First-principles data

DFT-PBEsol predicts that a fluorine-for-oxygen substitution (F_O) (next to 6 Mg) in magnesium zinc oxide Mg3Zn2O5 (R-3m) (6.67% F-doped) has a lattice parameter a of 3.031 Å, a c of 37.01 Å, a ⟨d_NN⟩ (dopant site, 6-fold coordination) of 2.254 Å and a ΔV/V (per-atom volumes) of 3.364 %. DFT-PBEsol predicts that the cadmium mercury telluride CdHgTe2 (R3m) has a lattice parameter a of 4.604 Å and a c of 22.50 Å. DFT (r2SCAN) gives SiSn (Cm) a lattice parameter a of 7.372 Å, a b of 4.258 Å and a c of 17.50 Å. DFT (r2SCAN) gives TaNbCo6 (Fm-3m) a lattice parameter a of 7.203 Å. DFT-PBE gives a bromine-for-selenium substitution (Br_Se) (6-fold site) in a sheet of As2Bi2Sb2Se2Te7 (1/4 substitution) a lattice parameter a of 4.265 Å, a b of 11.33 Å, a thickness between the outermost atoms of 7.425 Å, a ⟨d_NN⟩ (dopant site, 6-fold coordination) of 3.251 Å and a relative change in area per atom of 2.482 %. DFT-PBE predicts that Sn substituting for Ge in a sheet of MgGeBr6 (1 in 4) has a lattice parameter a of 6.697 Å, a thickness between the outermost atoms of 3.111 Å, a ⟨d_NN⟩ (dopant site, 6-fold coordination) of 2.659 Å and a relative change in area per atom of 1.126 %. DFT (LDA) gives a gold-for-lead substitution (Au_Pb) (next to 3 S and 3 Se) in Pb3SSeTe (P3m1) (1/12 substitution) a lattice parameter a of 4.244 Å, a c of 10.61 Å, a ⟨d_NN⟩ (dopant site, 6-fold coordination) of 2.854 Å and a ΔV/V (per-atom volumes) of -1.655 %. Experimentally, unstrained KNbSe2 (P63/mmc) has a = 3.48, c = 17.04 Å (diffraction). DFT-PBE gives the potassium niobium selenide KNbSe2 (P63/mmc) (biaxially strained by -2% in the (0001) plane) a lattice parameter a of 3.553 Å and a c of 16.51 Å.